Q: What does r2SCAN meta-GGA give for germanium diarsenide (Pnma)?
A: The electronic part of the relative permittivity (εel) is 15.60, the lowest zone-center optical phonon frequency is 45 1/cm and the highest zone-centre vibrational frequency including the LO shift is 281 1/cm.

Task: estimate the DFT (PBE) result for TiBeB (Imma).
Answer: E_form -0.61 eV per atom

Task: estimate the PBEsol, Reuss's bound at 300 K result for Na2Sm3Hg2Tl2 (I4/mmm).
Answer: BR (300 K, PBEsol) 19 GPa

Task: estimate the rev-vdW-DF2 result for AuBrCl2 (C2/m).
Answer: density ρ 5.03 g cm⁻³

Q: What does DD-r²SCANH with spin-orbit coupling give for potassium lanthanum tetrafluoride (I4_1/amd)?
A: The theoretical Eg is 12.38 eV.

Q: What does strained cells' levels (r²SCAN, without spin-orbit coupling) give for lithium iodide (P4/nmm) (temperature: 300, bands: hse06, carriers: holes, doping: 19)?
A: The valence-band deformation potential is 1.0 eV.

Task: estimate the a constant relaxation time in r²SCAN with spin-orbit coupling result for CuCl (P-3m1) (temperature: 600, doping: 21).
Answer: thermopower at 600 K for hole doping of 10²¹ cm⁻³ within the constant scattering time approximation 298 μV K⁻¹

Q: What does r2SCAN meta-GGA give for LiLuTl2 (F-43m)?
A: The density ρ is 10.07 g cm⁻³, the decomposition energy ΔEd (compound minus competing phases) is 312 meV/atom, the energy of cohesion is 2.54 eV per atom and the density of states at the Fermi energy is 0.50 per eV per atom.

Q: What does r²SCAN+rVV10 give for Sn4TeBr6 (Cm)?
A: The mean atomic volume is 31.4 Å3/atom.

Experiment gives Pb(SCN)Cl (Pnma) a volume of 20.74 Å³/atom (293 K, diffraction).
Q: What does r²SCAN+rVV10 give for Pb(SCN)Cl (Pnma)?
A: The mean atomic volume is 20.4 Å3/atom.

In the lab, MnS (Fm-3m) shows an ordered moment of 4.54 μB (powder, for Mn, 4.2 K, neutron diffraction).
Q: What does r²SCAN+rVV10 give for manganous sulfide (P6_3/mmc)?
A: The largest site-resolved magnetic moment is 4.25 μ_B, the μ0M is 0.00 T and the energy by which FM order is favored over the best competing order is -173 meV per magnetic atom.

Task: estimate the isotropic Eliashberg theory in PBEsol result for YMgIr4 (F-43m).
Answer: Tc (isotropic Migdal–Eliashberg) 10.5 K

Q: What does r2SCAN meta-GGA give for Li3Au2I5 (C222_1)?
A: The E_form is -0.85 eV per atom.

Task: estimate the r2SCAN meta-GGA result for ScOF (Imma).
Answer: E_form -3.94 eV per atom

Q: What does r²SCAN+rVV10 give for PtTeI (P42/mmc)?
A: The E_form is -0.35 eV per atom.

Q: What does an independent-particle absorption spectrum (r²SCAN+rVV10, shifted to HSE06's gap) give for alpha-PdCl2 (Pnnm) (remark: by direct transitions alone, 0.51 eV above the indirect gap)?
A: The optical absorption edge taken at α = 1 μm⁻¹ is 2.84 eV.

Task: estimate the r2SCAN meta-GGA result for CaMgZn4 (F-43m).
Answer: E_form -0.21 eV per atom

Task: estimate the DFT (PBE) result for Ta2RuPd2 (Immm).
Answer: mean atomic volume 16.0 Å3/atom

Task: estimate the HSE06 hybrid DFT result for SrLaAlSnO6 (R3).
Answer: E_form -2.82 eV per atom

Q: What does r2SCAN meta-GGA give for La3Ta2N6 (I4/mmm)?
A: The density ρ is 8.57 g cm⁻³, the decomposition energy ΔEd (compound minus competing phases) is -154 meV/atom, the energy of cohesion is 6.77 eV per atom and the density of states at the Fermi energy is 0.16 per eV per atom.

Task: estimate the r2SCAN meta-GGA result for ZnGeTeO6 (P312).
Answer: magnetization M 0.00 Bohr magnetons per atom

Q: What does GW (G0W0 from r²SCAN) give for CsCdSb (P6_3/mmc) (start: r²SCAN)?
A: The theoretical Eg is 0.57 eV.

Task: estimate the HSE06 hybrid DFT result for NaBaSb (P63/mmc).
Answer: theoretical Eg 0.77 eV

Task: estimate the r2SCAN meta-GGA result for disilver tungstate (P31m).
Answer: magnetization M 0.00 Bohr magnetons per atom

Q: What does r2SCAN meta-GGA give for YCuZnSb2 (P3m1)?
A: The mean atomic volume is 23.7 Å3/atom.

Q: What does HSE06 hybrid DFT give for Sr4SbAsO (I4mm)?
A: The theoretical Eg is 1.74 eV.

Task: estimate the r²SCAN+rVV10 result for CoPS4 (C2/m).
Answer: density ρ 3.25 g cm⁻³, decomposition energy ΔEd (compound minus competing phases) -3 meV/atom and energy of cohesion 3.84 eV per atom

Q: What does r²SCAN+rVV10 give for Li2HgBr4 (Pmn2_1)?
A: The largest squared coupling factor of the longitudinal thickness mode is 6.3 %, the maximum longitudinal piezoelectric coefficient d33 is 20.1 pC/N, the highest longitudinal piezoelectric stress constant is 0.34 C/m², the largest thin-film transverse piezoelectric coefficient e31,f is 0.38 C/m², the highest longitudinal piezoelectric g constant is 278.1 mV m/N and the (e31,f²/ε)_max is 2.3 GPa.

Q: What does r2SCAN meta-GGA give for CsNaLi3Cl5 (Amm2)?
A: The E_form is -2.08 eV per atom.

Task: estimate the r²SCAN, of the electrons alone, at long wavelengths result for Ge2As2Se3S2 (P-3m1).
Answer: n 5.734 and birefringence Δn 2.342

Q: What does r²SCAN+rVV10 give for potassium bromate (R3m)?
A: The magnetization M is 0.00 Bohr magnetons per atom.

Q: What does r²SCAN+rVV10 give for trigonal barium silicide?
A: The flat-surface solar absorptance is 58 %, the localized surface plasmon resonance quality factor −ε1/ε2 at 633 nm is 0.00, the reflectance at 633 nm is 41 %, the daylight transmittance at a film thickness of 10 nm is 34 %, the absolute reflectance anisotropy between polarizations at 633 nm is 2 points and the second-largest principal plasma energy ħω_p as a fraction of the largest is 1.